First-principles data

formula & symmetry & case & functional & result & lab value \\
\hline
CdGaMgTi & Pmmm & (010) in-plane biaxial strain of -0.5% & LDA+SOC & DOS within ~0.2 eV of E$_F$ 0.487 states/eV per atom; Fermi velocity averaged over the Fermi surface 4.161 10⁵ m/s & - \\
PuSe & Pm$\bar{3}$m & - & GGA-PBEsol & C$_{12}$ 56.58 GPa; C$_{44}$ 46.74 GPa; maximum atom-resolved spin moment 5.597 Bohr magnetons; VRH Poisson's ratio 0.274; longitudinal sound speed in the polycrystalline material 3.444 km/s; transverse wave speed c$_T$ in a polycrystalline solid 1.921 km/s & - \\
pyrochlore Ca$_2$O$_7$Ta$_2$ & - & - & r²SCAN & electron effective mass 0.71 m_0 & - \\
Co$_3$Si$_5$Ta & I$\bar{4}$m2 & - & r²SCAN+rVV10 & calculated E$_g$ 0.00 eV & - \\
TaTcIrGa & P42/mmc & on the lattice of TaTcIrAl & r²SCAN & average nearest-neighbour interatomic distance 2.684 Å; average distance from the Ga site to its 8 nearest neighbors 2.684 Å & - \\
C$_2$Mo$_2$N$_3$Zr$_3$ & R3m & 5 GPa & r²SCAN+SOC & cell volume per atom 11.5 A^3/atom & - \\
CGd$_2$N$_2$O$_2$ & P$\bar{3}$m1 & (0001) in-plane biaxial strain of +0.75% & MS1 & net spin moment 2.00 Bohr magnetons per atom & - \\
Mg2MnCl6 & C2/m & spins alternating (010) planes & rMS-RPBEl & net spin moment 0.00 Bohr magnetons per atom & - \\
Al$_2$As$_2$GaP & Imm2 & - & rev-vdW-DF2 & cell volume per atom 22.6 A^3/atom & - \\
Ni$_6$Rh$_3$TaV$_2$ & C2/m & +4.5% biaxial strain parallel to (100), zero out-of-plane strain & MACE-MPA-0 (machine-learned potential) & E$_{strain}$ 77.89 meV/atom; average in-plane stress (tensile positive) 19.49 GPa & - \\
Cu3AsS3Se & Cm & -0.75% biaxial strain in the (010) plane & GGA-PBEsol & calculated E$_g$ 0.00 eV & - \\
AlFeH$_6$Na & P312 & - & PET-MAD-S 1.6 (machine-learned potential) & cell volume per atom 8.9 A^3/atom & - \\
La$_3$Pd$_2$ & I4/mmm & same cell size and shape as La$_3$Cu$_2$ & GGA-PBEsol & average nearest-neighbour interatomic distance 3.068 Å; average distance from the Pd site to its 8 nearest neighbors 3.108 Å & - \\
Ga$_5$H$_9$ & I4mm & 2 GPa & HSEsol & E$_{onset}$ (α = 10 μm⁻¹) 3.444 eV; reflectivity at 589 nm 17.09 %; n(589 nm) 2.410; optical extinction coefficient at a wavelength of 589 nm 0.000; n(193 nm) 1.846; optical extinction coefficient at a wavelength of 193 nm 1.583 & - \\
Fe$_2$Nb$_3$W & P4/mmm & ferromagnetic configuration & r²SCAN & unit-cell parameter a 3.158 Å; unit cell dimension c 9.347 Å; density 10.23 g/cm3; average nearest-neighbour interatomic distance 2.714 Å & - \\
CaGa$_2$GeO$_6$ & R$\bar{3}$ & - & HSE06 & cell volume per atom 12.0 A^3/atom & - \\
ordered In$_{0.5}$Al$_{0.5}$O & Cm & - & HSE06 & average distance from the O site to its 2 nearest neighbors 1.773 Å & - \\
AlTa$_4$ & Fmmm & - & r²SCAN & density 14.16 g/cm3; average nearest-neighbour interatomic distance 2.807 Å; unit-cell parameter a 3.396 Å; unit-cell parameter b 4.545 Å; unit cell dimension c 22.82 Å; average distance from the Ta site to its 14 nearest neighbors 3.036 Å & - \\
BiSbOSe2 & Cmc21 & - & r²SCAN & electron effective mass 0.44 m_0 & - \\
Rb2MgCaF6 & Fm-3m & - & r²SCAN & lowest optical-branch frequency at the BZ center (negative for an imaginary mode) 86.17 1/cm & - \\
Pt$_5$Sn$_2$ & P4/mmm & ε_[110] = -1%, uniaxial & SG4 & DOS within ~0.2 eV of E$_F$ 0.198 states/eV per atom; E$_{strain}$ 1.273 meV/atom; stress along the uniaxial loading direction (positive for tension) -2.299 GPa & - \\
Ru2PtNiAl4 & P4mm & - & HSE06 & C$_{33}$ 384.9 GPa; C$_{44}$ 105.0 GPa; VRH Poisson's ratio 0.281; longitudinal sound speed in the polycrystalline material 6.177 km/s; transverse wave speed c$_T$ in a polycrystalline solid 3.410 km/s; Debye temperature derived from elastic moduli 479.8 K & - \\
In$_2$OY$_6$ & Fm$\bar{3}$m & - & MACE-MPA-0 (machine-learned potential) & cell volume per atom 25.9 A^3/atom & - \\
CuRuZn$_2$ & R$\bar{3}$m & - & TPSS & DOS within ~0.2 eV of E$_F$ 0.542 states/eV per atom; Fermi velocity averaged over the Fermi surface 4.700 10⁵ m/s & - \\
Ag$_3$Au$_8$ & C2/m & (001) in-plane biaxial strain of +3% & PET-MAD-S 1.6 (machine-learned potential) & cell volume per atom 18.0 A^3/atom & - \\
Bi$_4$Ge$_3$O$_{12}$ & I4/mmm & - & GW (G₀W₀@PBEsol) & calculated E$_g$ 2.31 eV & Bi4Ge3O12 (eulytite, I-43d): band gap 4.1 eV (298 K, approximate) \\
trirutile O$_6$V$_2$W & - & ε_[100] = +1.5%, uniaxial & r²SCAN+D3(BJ) & DOS within ~0.4 eV of E$_F$ 0.366 states/eV per atom; degree of spin polarisation around E$_F$ 99.23 %; maximum atom-resolved spin moment 1.567 Bohr magnetons & unstrained O6V2W (P42/mnm): ordered moment 0.9 μB (for V, neutron powder diffraction) \\
V2SnPt2Se10 & Cm & - & BEEF-vdW & net spin moment 0.16 Bohr magnetons per atom & - \\
GeNb$_2$Si$_2$TaTi$_3$ & Amm2 & - & mTASK & calculated E$_g$ 0.00 eV & - \\
ZrIrSb & P-62m & - & PET-MAD-S 1.6 (machine-learned potential) & C$_{44}$ 60.11 GPa; VRH Poisson's ratio 0.374; longitudinal sound speed in the polycrystalline material 4.418 km/s; transverse wave speed c$_T$ in a polycrystalline solid 1.984 km/s; Debye temperature derived from elastic moduli 248.0 K & ZrIrSb (F-43m): longitudinal speed of sound 4.479 km/s (polycrystal, 97% dense, 295 K, ultrasonic measurement), transverse speed of sound 2.486 km/s (polycrystal, 97% dense, 295 K, ultrasonic measurement), Debye temperature 297 K (polycrystal, 97% dense, from elastic constants, from ultrasonic sound speeds) \\
Ag2HfSSe2 & C2/m & - & GGA-PBEsol & ΔE$_f$ -0.69 eV/atom & - \\
Ba$_2$HfO$_4$ & I4/mmm & - & HSE06@PBE & calculated smallest valence-to-conduction band gap at the same k-point 5.196 eV & - \\